Calculated properties

Sc6V24C25 (P4/m) | r²SCAN | enthalpy of formation -0.6 eV/atom
Hf3N4 (Pnma) | r²SCAN | enthalpy of formation -1.8 eV/atom
CaPdTe (F-43m) | r2SCAN+rVV10 | enthalpy of formation -1.2 eV/atom
Sc2TiB5 (Cmcm) | r²SCAN | enthalpy of formation -0.9 eV/atom
TlIn11Th2(BO3)14 (R-3) | r²SCAN | enthalpy of formation -2.4 eV/atom
SrZrN2 (R-3m) | r²SCAN | enthalpy of formation -1.6 eV/atom
KAgIn2S4 (Pma2) | r2SCAN+rVV10 | enthalpy of formation -0.7 eV/atom
CsLiGa2Te2S2 (C2/m) | r2SCAN+rVV10 | enthalpy of formation -1.0 eV/atom
BaHgSe (P4/nmm) | r2SCAN+rVV10 | enthalpy of formation -1.5 eV/atom
Ta3S2 (I4/mmm) | r2SCAN+rVV10 | enthalpy of formation -0.8 eV/atom
Hf4CuAu3 (Pmm2) | r²SCAN | enthalpy of formation -0.4 eV/atom
Zr2O (P-3m1) | r²SCAN | enthalpy of formation -1.9 eV/atom
cubic perovskite CsMgF3 | r2SCAN+rVV10 | enthalpy of formation -3.5 eV/atom
Y2MnIr5B2 (P4/mbm) | r²SCAN | enthalpy of formation -0.8 eV/atom
Ni13In9 (P-3m1) | r²SCAN | enthalpy of formation -0.1 eV/atom
Te2O5 (P2_1) | r²SCAN | enthalpy of formation -1.0 eV/atom
PdTi8As4Te8 (P3m1) | r²SCAN | enthalpy of formation -0.9 eV/atom
Zr4AlC2 (Cmcm) | r²SCAN | enthalpy of formation -0.7 eV/atom
Ag4PbMg7Ga4Se16 (P1) | HSEsol | enthalpy of formation -0.9 eV/atom
PbMg3Cd4Zn8Se16 (P-4m2) | HSEsol | enthalpy of formation -0.9 eV/atom
Li2LaMg12InS16 (P4/mmm) | r²SCAN | enthalpy of formation -1.6 eV/atom
RuTeSe (R-3), ISPIN = 1 | r2SCAN+rVV10 | enthalpy of formation -0.4 eV/atom
Hf2Ta4C5 (C2/c) | r²SCAN | enthalpy of formation -0.9 eV/atom
KSrCa3Co8GaGe7 (P4/nmm) | r2SCAN+rVV10 | enthalpy of formation -0.3 eV/atom
Ni8CdZn2Si13 (F-43m) | r²SCAN | enthalpy of formation -0.3 eV/atom
D0a NbNi3 | r²SCAN | enthalpy of formation -0.3 eV/atom; vs expt.: formation enthalpy = -130 kJ/mol (give or take 0.049, by calorimetry)
AgCuCdSiSe4 (I-4) | r²SCAN | enthalpy of formation -0.5 eV/atom
KPd2 (Fd-3m) | r²SCAN | enthalpy of formation 0.0 eV/atom
Na3LuBi2Te6 (C2/m) | r2SCAN+rVV10 | enthalpy of formation -0.9 eV/atom
AlAsO4 (P2_1/c) | r2SCAN+rVV10 | enthalpy of formation -2.2 eV/atom; vs expt.: AlAsO4 (P3121): formation enthalpy = -1431.1 kJ/mol, or -2.4721 eV/atom (298.15 K)
Ti8CuC3N4 (P4_332) | r²SCAN | enthalpy of formation -1.3 eV/atom
In2GaAlTe4 (P3m1) | r2SCAN+rVV10 | enthalpy of formation -0.4 eV/atom